First-principles data

At the r²SCAN level, NbTa₂PO₁₀ in Pmm2, #25 (remark: doubtful) shows an electron effective mass of 0.91 mₑ.
At the PET-OMAD-S (machine-learned potential) level, BiSbO₄ (bismuth antimonate) in P-4m2, #115 (at 5 GPa) shows a volume per atom of 12.2 Å^3/atom. Experiment gives BiSbO4 (C2/c) at ambient pressure a volume of 12.86 Å³/atom (293 K, diffraction).
At the PBE level, NiPtCoFe in Pmmm, #47 (+1.6% biaxial strain in the (001) plane) shows a lattice parameter a of 3.699 Å, a b-axis lattice constant of 3.714 Å, a c-axis lattice parameter of 3.683 Å, a volumetric mass density of 12.10 g/cm3, an avg. NN distance r_NN of 2.610 Å and a d_min(Pt–first shell) of 2.610 Å.
At the PBEsol level, V₃As₂Se₃ in P-62m, #189 shows a magnetic moment of 0.40 Bohr magnetons per atom.
At the PET-OMat-S (machine-learned potential) level, Hf4ZrC5 in I4/mmm (-0.75% biaxial strain in the (001) plane) shows a strain energy per atom of 2.427 meV/atom and a direction-averaged in-plane stress σ_ip (positive for tension) of -4.169 GPa.
At the r2SCAN+SOC level, ThAu2 in P6/mmm (at 1.5 GPa) shows a density of states N(E) averaged over approximately E_F ± 0.2 eV of 0.528 states/eV per atom and an avg. Fermi velocity v_F of 5.013 10⁵ m/s.
At the SCAN level, HfNbO4 in R-3m shows a density of states N(E) averaged over approximately E_F ± 0.2 eV of 0.996 states/eV per atom.
At the PBE level, PdCo in P6₃/mmc, #194 shows a magnetic moment of 1.10 Bohr magnetons per atom. When PdCo (phase not stated) is measured, the saturation moment per atom is 1.16 μB.